Relaxed structures from a DFT study of W on As's site in As2Se3 (P21/c)

They can include metastable forms and reference structures, such as a clean host or a free molecule. Learned potentials proposed many of the starting structures, and made any amorphous part.

A periodic cell (As47Se72W, charge -1, atomic moments summing to 1.4 μB), relaxed in r2SCAN+rVV10:
120
Lattice="0.1042 9.9959 12.0943 -0.1042 9.9959 -12.0943 -12.9675 9.9959 -0.0064" pbc="T T T"
Se -2.439 12.098 -10.583
Se -6.442 15.868 -10.241
As -11.418 17.988 -9.245
As -3.42 13.392 -8.703
Se -0.514 10.877 -7.888
Se -4.011 10.538 -7.513
Se -1.602 14.389 -7.539
Se -12.788 16.932 -7.526
Se -8.441 16.916 -7.518
Se -6.428 13.547 -7.218
W -2.309 12.258 -6.679
As -5.781 11.485 -6.134
As -10.364 21.698 -6.138
As -2.752 8.13 -5.912
As -11.415 18.203 -5.945
As -7.039 18.155 -5.942
Se -4.055 12.777 -5.002
Se -6.372 16.124 -4.857
Se -10.745 16.168 -4.861
Se -2.084 16.184 -4.856
Se -2.095 6.079 -4.807
Se -0.615 12.823 -4.777
Se -8.91 12.954 -4.595
Se -8.948 22.943 -4.569
Se -12.962 19.062 -4.283
Se -4.257 8.987 -4.185
Se -8.543 19.043 -4.233
Se -4.257 19.071 -4.212
As -4.829 6.884 -3.163
As -0.519 6.968 -3.212
As -9.151 16.946 -3.215
As -4.819 16.958 -3.191
As -0.507 16.953 -3.191
As -1.853 11.94 -2.903
As -10.328 11.962 -2.861
As -5.971 21.931 -2.784
As -10.376 21.988 -2.832
As -6.165 12.044 -2.744
Se -2.201 4.099 -1.827
Se -10.908 14.061 -1.831
Se -6.675 14.137 -1.763
Se -2.366 14.063 -1.845
Se -10.92 24.107 -1.838
Se -6.253 7.94 -1.472
Se -1.913 8.054 -1.524
Se -10.514 18.001 -1.487
Se -6.219 17.998 -1.474
Se -1.92 17.972 -1.474
Se -0.149 11.22 -1.273
Se -0.078 1.151 -1.191
Se -8.732 11.188 -1.199
Se -8.813 21.167 -1.166
Se -4.598 11.202 -1.145
Se -4.378 21.221 -1.106
As -12.492 23.236 -0.172
As -3.716 3.295 -0.069
As -12.397 13.166 -0.096
As -3.855 13.24 -0.104
As -8.115 23.199 -0.098
As -8.214 13.229 -0.044
As -4.836 6.752 0.135
As -0.461 6.897 0.053
As -0.544 16.721 0.127
As -9.137 16.761 0.124
As -4.829 16.76 0.129
As -9.174 26.718 0.132
Se -12.755 18.92 1.144
Se -8.519 8.77 1.191
Se -4.244 8.826 1.177
Se -8.441 18.801 1.178
Se -4.192 18.788 1.233
Se -12.899 28.763 1.199
Se -10.94 11.901 1.43
Se -11.067 22.046 1.447
Se -6.77 11.988 1.501
Se -2.427 11.993 1.47
Se -6.664 21.999 1.469
Se -1.981 6.018 1.7
Se -2.062 15.842 1.821
Se -6.35 15.878 1.839
Se -10.672 15.957 1.841
Se -10.707 25.879 1.833
As -2.614 8.076 2.798
As -11.19 18.11 2.804
As -6.951 7.972 2.857
As -2.644 17.932 2.893
As -6.909 17.981 2.874
As -12.425 12.841 3.162
As -3.812 12.985 3.222
As -12.449 23.033 3.196
As -8.163 12.964 3.251
As -8.009 22.956 3.261
Se -8.727 10.841 4.25
Se -4.393 10.87 4.23
Se -0.056 10.91 4.186
Se -8.694 20.841 4.198
Se -3.982 7.037 4.551
Se -4.032 16.846 4.591
Se -8.338 16.975 4.587
Se -12.6 17.147 4.552
Se -10.91 13.709 4.855
Se -6.571 13.75 4.903
Se -2.248 13.768 4.897
Se -10.849 23.771 4.859
As -1.551 11.721 5.933
As -10.202 21.719 5.907
As -5.904 11.709 5.958
As -2.611 8.248 6.173
As -6.907 18.164 6.197
As -11.213 18.29 6.205
Se -10.623 16.194 7.204
Se -6.303 16.104 7.26
Se -0.143 12.942 7.521
Se -4.5 12.94 7.553
Se -8.412 19.044 7.917
Se -12.769 19.082 7.917
As -9.05 16.931 8.9
As -1.557 11.969 9.268
Se -6.52 14.05 10.261
Se -10.452 17.96 10.621

A periodic cell (As47Se72W, charge -3), relaxed in r2SCAN+rVV10:
120
Lattice="0.1042 9.9959 12.0943 -0.1042 9.9959 -12.0943 -12.9675 9.9959 -0.0064" pbc="T T T"
Se -2.327 12.084 -10.67
Se -6.45 15.888 -10.204
As -11.503 18.031 -9.276
As -3.423 13.178 -8.674
Se -0.179 10.85 -7.988
Se -1.689 14.346 -7.551
Se -3.682 10.305 -7.536
Se -12.855 16.975 -7.53
Se -8.44 16.998 -7.511
Se -6.403 13.631 -6.961
W -2.106 12.096 -6.781
As -10.284 21.749 -6.217
As -11.461 18.238 -5.965
As -7.022 18.233 -5.95
As -2.767 8.148 -5.875
As -5.865 11.751 -5.5
Se -3.66 12.585 -5.005
Se -0.38 12.679 -4.896
Se -10.722 16.203 -4.898
Se -6.342 16.215 -4.853
Se -2.082 16.184 -4.9
Se -2.161 5.991 -4.778
Se -8.971 12.927 -4.578
Se -0.045 9.015 -4.266
Se -8.549 19.105 -4.254
Se -4.198 19.119 -4.254
Se -4.27 8.968 -4.122
As -4.847 6.842 -3.162
As -0.563 6.878 -3.238
As -9.133 16.994 -3.249
As -4.782 17.031 -3.172
As -0.539 16.97 -3.208
As -1.651 11.885 -2.997
As -6.429 11.809 -2.931
As -10.461 11.959 -2.874
As -10.245 21.995 -2.851
As -5.946 21.952 -2.819
Se -6.747 14.023 -2.085
Se -2.2 4.096 -1.864
Se -2.128 14.018 -1.901
Se -10.972 14.1 -1.908
Se -10.824 24.101 -1.845
Se -6.294 7.891 -1.466
Se -1.917 8 -1.527
Se -4.523 11.234 -1.468
Se -10.489 18.012 -1.495
Se -6.162 18.037 -1.468
Se -1.942 17.994 -1.511
Se -12.928 21.163 -1.336
Se -0.062 1.166 -1.22
Se -8.921 11.167 -1.179
Se -8.684 21.172 -1.161
Se -4.36 21.202 -1.161
As -3.791 13.242 -0.319
As -8.18 13.246 -0.222
As -12.403 23.181 -0.198
As -3.662 3.256 -0.074
As -12.405 13.204 -0.121
As -8.019 23.191 -0.037
As -4.863 6.728 0.135
As -0.475 6.854 0.058
As -0.657 16.628 0.126
As -9.07 16.795 0.1
As -9.208 26.698 0.146
As -4.637 16.827 0.193
Se -4.251 8.835 1.101
Se -12.738 18.888 1.121
Se -8.553 8.768 1.181
Se -0.005 18.739 1.181
Se -8.398 18.821 1.188
Se -2.464 11.935 1.312
Se -6.709 12.027 1.332
Se -4.233 18.928 1.294
Se -10.87 11.992 1.354
Se -10.96 22.01 1.446
Se -6.566 22.007 1.555
Se -2.007 6.017 1.721
Se -2.243 15.818 1.663
Se -6.257 15.904 1.818
Se -10.608 15.958 1.808
Se -10.747 25.891 1.844
As -6.965 8.02 2.841
As -2.64 8.106 2.757
As -11.175 18.093 2.787
As -6.846 17.991 2.872
As -2.691 18.289 3.038
As -12.312 12.914 3.126
As -8.072 13 3.125
As -3.77 12.995 3.084
As -12.4 23.004 3.134
As -7.866 22.972 3.405
Se -8.629 10.886 4.143
Se -0.05 10.896 4.138
Se -4.357 10.899 4.151
Se -8.606 20.85 4.262
Se -4.004 7.074 4.515
Se -12.582 17.098 4.522
Se -4.023 16.919 4.593
Se -8.296 16.993 4.579
Se -10.758 13.787 4.793
Se -6.488 13.793 4.793
Se -2.2 13.796 4.765
Se -10.846 23.753 4.837
As -5.866 11.756 5.883
As -1.563 11.75 5.856
As -10.213 21.69 5.881
As -2.588 8.249 6.127
As -6.862 18.184 6.196
As -11.208 18.257 6.183
Se -10.627 16.176 7.209
Se -6.324 16.096 7.253
Se -0.142 12.935 7.459
Se -8.756 12.989 7.485
Se -4.476 12.976 7.504
Se -8.421 19.038 7.901
Se -12.775 19.084 7.872
As -9.053 16.925 8.897
As -1.545 11.969 9.228
Se -6.461 14.064 10.289
Se -10.477 17.931 10.618

A periodic cell (As47Se72W, charge -2, atomic moments summing to 0.8 μB), relaxed in r2SCAN+rVV10:
120
Lattice="0.1042 9.9959 12.0943 -0.1042 9.9959 -12.0943 -12.9675 9.9959 -0.0064" pbc="T T T"
Se -2.578 12.189 -10.704
Se -6.481 15.948 -10.179
As -11.418 18.078 -9.159
As -4.001 13.334 -9.057
Se -0.566 10.856 -8.018
Se -4.282 11.123 -7.939
Se -8.453 17.054 -7.479
Se -12.877 17.149 -7.421
Se -6.687 13.814 -7.241
Se -2.547 13.849 -7.235
W -2.21 11.484 -6.389
As -5.993 11.744 -6.26
As -10.482 21.739 -6.245
As -7.029 18.259 -5.893
As -11.382 18.3 -5.82
As -2.706 9.202 -5.746
Se -10.672 16.189 -4.881
Se -6.337 16.198 -4.874
Se -2.026 16.155 -4.878
Se -2.105 6.456 -4.827
Se -0.592 12.572 -4.769
Se -4.471 12.847 -4.689
Se -8.938 12.928 -4.598
Se -9.077 22.923 -4.614
Se -4.172 19.074 -4.167
Se -4.496 9.24 -4.062
Se -8.517 19.067 -4.149
Se -12.667 19.053 -3.95
As -0.544 6.861 -3.17
As -4.712 6.994 -3.233
As -9.12 16.928 -3.191
As -0.486 16.938 -3.173
As -4.782 16.957 -3.179
As -1.788 11.757 -2.866
As -10.341 11.942 -2.855
As -5.983 11.919 -2.883
As -10.488 21.96 -2.863
As -6.134 21.961 -2.884
Se -2.379 4.144 -1.965
Se -2.318 13.971 -1.952
Se -10.932 14.075 -1.901
Se -6.576 14.085 -1.931
Se -11.016 24.095 -1.875
Se -6.195 17.964 -1.465
Se -1.889 17.971 -1.454
Se -6.263 7.893 -1.437
Se -1.893 7.967 -1.412
Se -10.505 17.93 -1.449
Se -0.203 1.242 -1.195
Se -8.734 11.192 -1.208
Se -8.895 21.179 -1.184
Se -4.548 21.225 -1.22
Se -4.522 11.2 -1.119
Se -0.144 11.152 -1.132
As -3.883 3.323 -0.236
As -12.48 13.29 -0.168
As -8.104 13.267 -0.198
As -3.826 13.298 -0.168
As -8.23 23.247 -0.171
As -12.544 23.25 -0.163
As -4.861 6.752 0.164
As -0.491 6.791 0.175
As -9.088 16.743 0.165
As -4.75 16.816 0.174
As -0.537 16.754 0.208
As -9.187 26.741 0.2
Se -8.562 8.827 1.203
Se -4.22 8.822 1.195
Se -12.747 18.832 1.204
Se -8.437 18.807 1.189
Se -4.171 18.918 1.151
Se -12.777 28.828 1.152
Se -6.8 22.053 1.439
Se -11.138 12.079 1.461
Se -6.756 12.065 1.464
Se -2.442 12.097 1.483
Se -11.113 22.086 1.479
Se -1.992 5.983 1.921
Se -10.62 15.907 1.873
Se -6.238 15.952 1.908
Se -10.716 25.944 1.942
Se -2.075 16.048 1.972
As -6.973 8.082 2.869
As -2.62 8.113 2.856
As -11.197 18.026 2.871
As -6.858 18.063 2.888
As -2.546 18.259 2.864
As -12.61 13.049 3.174
As -8.224 13.055 3.163
As -3.848 13.117 3.207
As -8.186 23.049 3.183
As -12.497 23.108 3.204
Se -8.815 10.928 4.141
Se -4.435 10.982 4.173
Se -0.162 10.993 4.175
Se -8.762 20.919 4.16
Se -4.026 7.121 4.585
Se -12.641 17.04 4.578
Se -8.281 17.04 4.591
Se -3.861 17.582 4.732
Se -11.039 13.802 4.834
Se -6.681 13.831 4.863
Se -2.318 13.914 4.915
Se -10.904 23.822 4.884
As -5.996 11.771 5.872
As -1.644 11.835 5.918
As -10.267 21.745 5.897
As -2.571 8.239 6.193
As -11.239 18.231 6.199
As -6.881 18.255 6.232
Se -10.604 16.162 7.22
Se -6.221 16.182 7.221
Se -4.62 12.981 7.495
Se -0.194 12.98 7.506
Se -12.755 19.062 7.925
Se -8.455 19.051 7.94
As -9.035 16.925 8.912
As -1.643 12.005 9.208
Se -6.644 14.088 10.183
Se -10.458 17.933 10.638

A periodic cell (As47Se72W, atomic moments summing to 0.9 μB), relaxed in r2SCAN+rVV10:
120
Lattice="0.1042 9.9959 12.0943 -0.1042 9.9959 -12.0943 -12.9675 9.9959 -0.0064" pbc="T T T"
Se -2.435 12.106 -10.556
Se -6.445 15.885 -10.23
As -11.414 17.994 -9.232
As -3.406 13.406 -8.675
Se -0.573 10.903 -7.864
Se -4.029 10.557 -7.484
Se -1.565 14.368 -7.516
Se -12.784 16.933 -7.517
Se -8.434 16.939 -7.508
Se -6.472 13.561 -7.252
W -2.347 12.268 -6.615
As -5.842 11.5 -6.166
As -10.336 21.695 -6.132
As -2.744 8.121 -5.902
As -11.414 18.205 -5.936
As -7.029 18.169 -5.93
Se -4.174 12.801 -4.971
Se -6.338 16.138 -4.859
Se -10.737 16.172 -4.857
Se -2.097 6.078 -4.793
Se -2.057 16.191 -4.846
Se -0.654 12.836 -4.743
Se -8.917 12.983 -4.653
Se -8.93 22.941 -4.565
Se -12.961 19.056 -4.27
Se -4.257 8.991 -4.184
Se -8.534 19.051 -4.221
Se -4.225 19.089 -4.209
As -0.516 6.963 -3.199
As -9.144 16.952 -3.212
As -4.787 16.978 -3.192
As -0.482 16.964 -3.179
As -4.816 6.892 -3.149
As -1.874 11.922 -2.879
As -10.262 11.986 -2.913
As -5.936 21.933 -2.775
As -10.37 21.99 -2.837
As -6.295 11.988 -2.645
Se -10.928 24.115 -1.858
Se -2.15 4.097 -1.807
Se -10.812 14.035 -1.81
Se -2.422 14.049 -1.833
Se -6.63 14.2 -1.74
Se -6.24 7.946 -1.456
Se -1.906 8.047 -1.509
Se -10.51 17.998 -1.484
Se -6.195 18.004 -1.471
Se -1.906 17.984 -1.47
Se -8.409 11.218 -1.349
Se -0.161 11.227 -1.27
Se -0.036 1.135 -1.192
Se -8.81 21.176 -1.171
Se -4.647 11.177 -1.112
Se -4.345 21.231 -1.091
As -12.49 23.253 -0.187
As -3.691 3.309 -0.061
As -12.359 13.147 -0.1
As -3.885 13.248 -0.079
As -8.111 23.216 -0.12
As -8.103 13.264 0.002
As -0.45 6.89 0.065
As -0.535 16.735 0.137
As -9.131 16.761 0.122
As -4.795 16.782 0.133
As -9.168 26.743 0.135
As -4.824 6.754 0.156
Se -12.742 18.918 1.144
Se -8.514 8.79 1.202
Se -4.218 8.825 1.194
Se -8.425 18.797 1.171
Se -4.172 18.802 1.247
Se -12.899 28.774 1.218
Se -10.897 11.902 1.431
Se -11.069 22.056 1.424
Se -6.711 12.006 1.549
Se -2.436 12 1.466
Se -6.668 22.017 1.45
Se -1.967 6.009 1.715
Se -2.056 15.844 1.827
Se -6.319 15.876 1.837
Se -10.658 15.957 1.844
Se -10.698 25.895 1.834
As -2.587 8.069 2.813
As -11.178 18.11 2.806
As -6.941 7.992 2.868
As -2.631 17.93 2.907
As -6.896 17.978 2.868
As -12.415 12.835 3.191
As -3.794 12.995 3.248
As -12.45 23.04 3.176
As -8.044 22.97 3.214
As -8.134 13 3.294
Se -4.375 10.875 4.244
Se -0.031 10.911 4.175
Se -8.708 20.845 4.151
Se -8.696 10.859 4.252
Se -3.959 7.031 4.561
Se -4.027 16.843 4.6
Se -8.317 16.979 4.59
Se -12.581 17.142 4.556
Se -10.853 23.785 4.843
Se -10.896 13.709 4.865
Se -6.545 13.772 4.938
Se -2.209 13.771 4.904
As -10.219 21.709 5.85
As -1.512 11.72 5.936
As -5.876 11.716 5.977
As -2.586 8.251 6.178
As -6.873 18.165 6.191
As -11.199 18.295 6.203
Se -10.589 16.212 7.216
Se -6.307 16.117 7.284
Se -0.096 12.937 7.534
Se -4.466 12.945 7.562
Se -12.753 19.089 7.916
Se -8.399 19.08 7.897
As -9.032 16.978 8.915
As -1.524 11.968 9.279
Se -6.498 14.052 10.255
Se -10.436 18.013 10.635

A periodic cell (As47Se72W, charge +2, atomic moments summing to 0.8 μB), relaxed in r2SCAN+rVV10:
120
Lattice="0.1042 9.9959 12.0943 -0.1042 9.9959 -12.0943 -12.9675 9.9959 -0.0064" pbc="T T T"
Se -2.502 12.053 -10.744
Se -6.469 15.915 -10.266
As -11.397 18.021 -9.234
As -3.922 13.047 -9.11
Se -0.64 11.022 -7.908
Se -4.103 10.977 -7.777
Se -2.251 14.293 -7.554
Se -12.795 16.986 -7.52
Se -8.443 16.967 -7.517
Se -6.545 13.762 -7.232
W -2.285 12.281 -6.446
As -5.959 11.703 -6.193
As -10.386 21.701 -6.168
As -2.705 8.248 -5.88
As -11.386 18.209 -5.927
As -7.051 18.195 -5.916
Se -2.078 6.186 -4.858
Se -10.725 16.162 -4.872
Se -2.109 16.155 -4.86
Se -4.21 12.694 -4.831
Se -6.376 16.164 -4.834
Se -0.684 12.532 -4.684
Se -8.945 12.972 -4.638
Se -8.985 22.939 -4.588
Se -4.252 9.082 -4.174
Se -12.883 19.051 -4.203
Se -8.569 19.065 -4.213
Se -4.223 19.087 -4.203
As -0.494 6.947 -3.195
As -4.852 6.964 -3.193
As -0.51 16.95 -3.196
As -9.166 16.962 -3.202
As -4.814 16.989 -3.173
As -10.286 11.956 -2.903
As -6.046 21.955 -2.878
As -10.361 21.958 -2.832
As -6.314 11.943 -2.633
As -1.935 11.856 -2.647
Se -2.254 4.105 -1.925
Se -10.953 24.086 -1.867
Se -10.849 14.032 -1.845
Se -2.409 14.059 -1.811
Se -6.655 14.178 -1.784
Se -6.27 7.992 -1.485
Se -1.903 8.008 -1.499
Se -10.569 17.984 -1.48
Se -6.225 18.016 -1.461
Se -1.915 17.968 -1.478
Se -8.462 11.22 -1.318
Se -0.136 1.171 -1.188
Se -0.165 11.198 -1.157
Se -8.776 21.188 -1.172
Se -4.467 21.205 -1.202
Se -4.663 11.19 -1.069
As -3.824 3.314 -0.261
As -12.416 13.206 -0.151
As -8.113 23.257 -0.151
As -3.924 13.284 -0.064
As -12.463 23.26 -0.142
As -8.128 13.297 -0.025
As -4.851 6.79 0.117
As -0.499 6.811 0.097
As -0.528 16.746 0.141
As -9.179 16.756 0.122
As -4.824 16.797 0.144
As -9.193 26.758 0.124
Se -8.532 8.81 1.181
Se -4.224 8.839 1.18
Se -12.827 18.834 1.181
Se -8.53 18.8 1.177
Se -4.162 18.834 1.201
Se -12.857 28.798 1.183
Se -11.038 22.041 1.441
Se -11.025 11.978 1.469
Se -2.474 12.045 1.471
Se -6.746 12.056 1.545
Se -6.689 22.024 1.459
Se -2.083 5.964 1.748
Se -10.693 15.904 1.839
Se -10.698 25.911 1.845
Se -6.336 15.925 1.861
Se -2.049 15.894 1.853
As -2.636 8.059 2.822
As -11.263 18.02 2.842
As -6.961 8.021 2.852
As -6.964 18.027 2.852
As -2.588 18.015 2.86
As -12.472 12.982 3.176
As -3.83 13.049 3.243
As -12.449 23.033 3.17
As -8.087 23.029 3.202
As -8.186 13.057 3.269
Se -8.766 10.904 4.203
Se -4.412 10.918 4.207
Se -0.052 10.911 4.165
Se -8.669 20.898 4.162
Se -4.064 7.079 4.56
Se -12.681 17.011 4.559
Se -8.356 17.009 4.579
Se -4.015 17.054 4.597
Se -10.86 23.788 4.84
Se -10.98 13.755 4.893
Se -6.604 13.8 4.922
Se -2.219 13.794 4.884
As -10.239 21.713 5.847
As -5.932 11.728 5.929
As -1.557 11.731 5.9
As -2.617 8.229 6.173
As -11.287 18.222 6.167
As -6.951 18.231 6.172
Se -10.618 16.18 7.22
Se -6.319 16.188 7.231
Se -0.136 12.946 7.501
Se -4.529 12.967 7.508
Se -12.812 19.062 7.88
Se -8.493 19.102 7.877
As -9.069 16.99 8.903
As -1.574 11.959 9.211
Se -6.52 14.087 10.208
Se -10.479 18.008 10.622

A periodic cell (As23Se36W, charge +1, atomic moments summing to 1.7 μB), relaxed in r2SCAN+rVV10 with forces of up to 0.24 eV/Å left:
60
Lattice="0 9.9959 0 0.1042 0 12.0943 12.9675 0 0.0064" pbc="T T T"
As 3.806 6.719 0.184
As 8.185 6.783 0.203
As 12.485 6.758 0.207
Se 0.216 8.834 1.175
Se 4.469 8.796 1.173
Se 8.804 8.876 1.179
Se 6.225 2.091 1.447
Se 10.533 2.172 1.388
Se 1.933 2.105 1.45
Se 2.295 5.921 1.927
Se 6.678 5.944 1.931
Se 10.947 6.008 1.959
As 10.445 8.198 2.828
As 1.736 8.058 2.896
As 6.027 8.066 2.873
As 0.452 3.041 3.136
As 9.147 3.215 3.086
As 4.83 3.105 3.182
Se 12.696 0.831 4.11
Se 4.253 0.954 4.119
Se 8.796 1.03 4.24
Se 4.633 7.023 4.592
Se 0.269 7.105 4.605
Se 9.053 7.383 4.656
Se 1.934 3.741 4.887
Se 6.457 3.825 4.86
Se 10.692 3.775 4.853
W 10.978 1.447 5.619
As 2.727 1.699 5.863
As 7.025 1.762 5.879
As 1.731 8.233 6.232
As 6.017 8.24 6.208
As 10.36 8.634 6.314
Se 11.064 6.456 7.146
Se 2.384 6.145 7.207
Se 6.735 6.191 7.223
Se 12.364 2.522 7.371
Se 8.565 2.785 7.474
Se 4.129 2.921 7.453
Se 4.506 9.031 7.946
Se 8.767 9.14 8.05
Se 0.331 9.044 8.051
As 3.925 6.896 8.918
As 8.274 6.936 8.928
As 12.607 6.905 8.945
As 2.736 1.937 9.21
As 7.003 1.886 9.23
As 11.221 1.688 9.37
Se 10.73 3.948 10.088
Se 6.448 4.064 10.123
Se 2.139 4.073 10.156
Se 2.519 7.912 10.644
Se 6.846 7.911 10.658
Se 11.191 7.93 10.662
Se 4.316 1.191 10.892
Se 12.981 1.151 10.94
Se 8.486 1.194 10.989
As 0.622 3.268 11.877
As 4.944 3.284 11.892
As 9.189 3.327 11.863

A periodic cell (As47Se72W, charge +1, atomic moments summing to 1.6 μB), relaxed in r2SCAN+rVV10:
120
Lattice="0.1042 9.9959 12.0943 -0.1042 9.9959 -12.0943 -12.9675 9.9959 -0.0064" pbc="T T T"
Se -2.534 12.096 -10.731
Se -6.443 15.902 -10.246
As -11.328 18.038 -9.256
As -3.899 13.15 -9.025
Se -0.376 10.775 -7.948
Se -4.258 11.008 -7.795
Se -8.43 17.014 -7.523
Se -12.768 17.079 -7.518
Se -2.318 13.721 -7.287
Se -6.6 13.815 -7.284
W -2.07 11.438 -6.454
As -6.066 11.798 -6.169
As -10.386 21.695 -6.206
As -11.309 18.236 -5.909
As -7.027 18.234 -5.919
As -2.711 8.602 -5.805
Se -2.013 6.444 -4.96
Se -2.069 16.13 -4.868
Se -10.69 16.161 -4.886
Se -6.39 16.178 -4.863
Se -0.732 12.526 -4.692
Se -8.933 12.949 -4.616
Se -4.574 12.89 -4.596
Se -8.999 22.946 -4.633
Se -8.532 19.064 -4.185
Se -4.188 19.054 -4.186
Se -4.303 9.17 -4.09
Se -12.721 19.079 -4.107
As -4.824 6.969 -3.217
As -0.447 6.961 -3.193
As -9.123 16.939 -3.206
As -0.493 16.927 -3.202
As -4.814 16.95 -3.19
As -10.354 11.952 -2.879
As -10.408 21.977 -2.885
As -6.068 21.959 -2.901
As -6.09 11.946 -2.822
As -1.878 11.695 -2.703
Se -2.318 4.136 -1.938
Se -2.379 13.933 -1.932
Se -10.939 14.077 -1.898
Se -6.643 14.103 -1.898
Se -10.982 24.096 -1.9
Se -6.238 7.943 -1.474
Se -1.864 7.963 -1.468
Se -10.538 17.935 -1.473
Se -1.901 17.941 -1.477
Se -6.218 17.969 -1.465
Se -0.158 1.214 -1.233
Se -0.098 11.146 -1.158
Se -8.766 11.197 -1.21
Se -8.827 21.19 -1.219
Se -4.467 21.205 -1.247
Se -4.611 11.183 -1.083
As -3.856 3.298 -0.242
As -12.464 13.253 -0.177
As -8.155 13.27 -0.163
As -12.49 23.248 -0.174
As -8.175 23.254 -0.183
As -3.857 13.265 -0.122
As -4.817 6.743 0.129
As -0.482 6.738 0.143
As -9.142 16.717 0.136
As -0.507 16.74 0.141
As -9.16 26.725 0.124
As -4.796 16.791 0.153
Se -12.774 28.805 1.129
Se -8.501 8.794 1.157
Se -4.182 8.795 1.183
Se -12.817 18.785 1.191
Se -8.526 18.791 1.162
Se -4.166 18.874 1.157
Se -11.073 12.025 1.434
Se -6.751 22.032 1.418
Se -11.073 22.052 1.437
Se -6.786 12.047 1.463
Se -2.436 12.056 1.463
Se -2.016 5.907 1.857
Se -10.646 15.88 1.869
Se -6.277 15.951 1.904
Se -2.009 15.976 1.912
Se -10.66 25.903 1.866
As -6.926 8.029 2.835
As -6.948 18.064 2.845
As -2.524 18.159 2.792
As -2.604 8.022 2.853
As -11.246 17.998 2.855
As -12.538 12.976 3.135
As -8.193 13.055 3.184
As -3.848 13.054 3.195
As -8.14 23.033 3.163
As -12.468 23.057 3.175
Se -8.793 10.916 4.141
Se -4.421 10.925 4.166
Se -0.111 10.942 4.159
Se -8.724 20.914 4.151
Se -4.019 7.017 4.577
Se -12.671 16.997 4.57
Se -8.342 17.037 4.572
Se -3.912 17.341 4.63
Se -10.866 23.809 4.833
Se -11.056 13.731 4.868
Se -6.609 13.801 4.854
Se -2.267 13.841 4.857
As -5.947 11.739 5.882
As -1.612 11.784 5.891
As -10.25 21.743 5.874
As -2.592 8.201 6.174
As -11.278 18.23 6.166
As -6.972 18.279 6.177
Se -10.635 16.169 7.202
Se -6.283 16.22 7.191
Se -4.559 12.981 7.475
Se -0.206 13.025 7.474
Se -12.783 19.052 7.9
Se -8.49 19.071 7.914
As -9.061 16.937 8.879
As -1.62 12.004 9.188
Se -6.567 14.084 10.177
Se -10.46 17.947 10.615

A periodic cell (As47Se72W, charge +1, atomic moments summing to 1.7 μB), relaxed in r2SCAN+rVV10:
120
Lattice="0.1042 9.9959 12.0943 -0.1042 9.9959 -12.0943 -12.9675 9.9959 -0.0064" pbc="T T T"
Se -2.542 12.083 -10.726
Se -6.445 15.905 -10.255
As -11.326 18.041 -9.253
As -3.905 13.148 -9.028
Se -0.368 10.783 -7.955
Se -4.264 11.006 -7.795
Se -8.425 17.008 -7.529
Se -12.772 17.084 -7.522
Se -2.333 13.725 -7.289
Se -6.61 13.818 -7.273
W -2.072 11.44 -6.461
As -6.059 11.8 -6.171
As -10.385 21.701 -6.206
As -11.313 18.232 -5.905
As -7.027 18.226 -5.918
As -2.715 8.597 -5.803
Se -2.005 6.444 -4.959
Se -2.063 16.123 -4.874
Se -10.679 16.16 -4.889
Se -6.38 16.173 -4.866
Se -0.749 12.541 -4.7
Se -4.564 12.865 -4.578
Se -8.93 12.956 -4.618
Se -9.002 22.952 -4.627
Se -4.201 19.049 -4.193
Se -8.538 19.061 -4.191
Se -4.308 9.169 -4.088
Se -12.733 19.073 -4.107
As -4.82 6.967 -3.211
As -0.448 6.954 -3.184
As -9.121 16.939 -3.2
As -4.813 16.946 -3.185
As -0.496 16.923 -3.198
As -10.348 11.952 -2.886
As -10.406 21.974 -2.882
As -6.069 21.958 -2.904
As -6.097 11.942 -2.821
As -1.881 11.69 -2.707
Se -2.315 4.13 -1.929
Se -2.37 13.927 -1.927
Se -10.931 14.074 -1.894
Se -6.643 14.098 -1.888
Se -10.979 24.091 -1.892
Se -6.237 7.948 -1.478
Se -1.869 7.966 -1.469
Se -10.537 17.942 -1.474
Se -1.902 17.944 -1.475
Se -6.215 17.973 -1.465
Se -0.168 1.207 -1.229
Se -8.776 11.191 -1.205
Se -8.834 21.185 -1.212
Se -4.486 21.202 -1.236
Se -0.114 11.141 -1.149
Se -4.618 11.178 -1.084
As -3.857 3.291 -0.24
As -12.464 13.247 -0.185
As -8.163 13.261 -0.16
As -12.49 23.242 -0.174
As -8.164 23.244 -0.18
As -3.862 13.259 -0.128
As -4.817 6.748 0.127
As -0.486 6.744 0.144
As -9.143 16.73 0.14
As -0.508 16.747 0.148
As -9.154 26.73 0.123
As -4.799 16.794 0.157
Se -12.765 28.811 1.13
Se -8.486 8.797 1.15
Se -4.171 8.801 1.172
Se -12.808 18.789 1.183
Se -8.511 18.801 1.16
Se -4.157 18.875 1.155
Se -11.065 12.034 1.436
Se -6.753 22.016 1.421
Se -11.07 22.051 1.44
Se -2.442 12.05 1.463
Se -6.78 12.055 1.468
Se -2.028 5.91 1.848
Se -10.656 15.888 1.861
Se -6.288 15.955 1.9
Se -2.025 15.98 1.906
Se -10.662 25.909 1.858
As -6.923 8.029 2.836
As -6.943 18.07 2.849
As -2.527 18.16 2.799
As -2.606 8.025 2.851
As -11.246 18.005 2.856
As -12.539 12.982 3.129
As -8.194 13.059 3.186
As -3.848 13.058 3.19
As -8.134 23.031 3.16
As -12.47 23.059 3.169
Se -8.778 10.92 4.15
Se -4.417 10.929 4.166
Se -0.103 10.947 4.163
Se -8.709 20.914 4.155
Se -4.021 7.013 4.568
Se -12.67 16.998 4.564
Se -8.337 17.036 4.569
Se -3.916 17.338 4.631
Se -10.874 23.812 4.832
Se -11.064 13.733 4.869
Se -6.616 13.81 4.858
Se -2.28 13.843 4.863
As -5.944 11.749 5.877
As -1.609 11.788 5.889
As -10.243 21.749 5.869
As -2.598 8.193 6.174
As -11.28 18.225 6.169
As -6.968 18.275 6.176
Se -10.617 16.166 7.195
Se -6.261 16.22 7.182
Se -4.559 12.982 7.478
Se -0.207 13.028 7.477
Se -12.794 19.048 7.896
Se -8.486 19.07 7.908
As -9.053 16.936 8.88
As -1.62 12.002 9.187
Se -6.558 14.081 10.184
Se -10.454 17.947 10.61
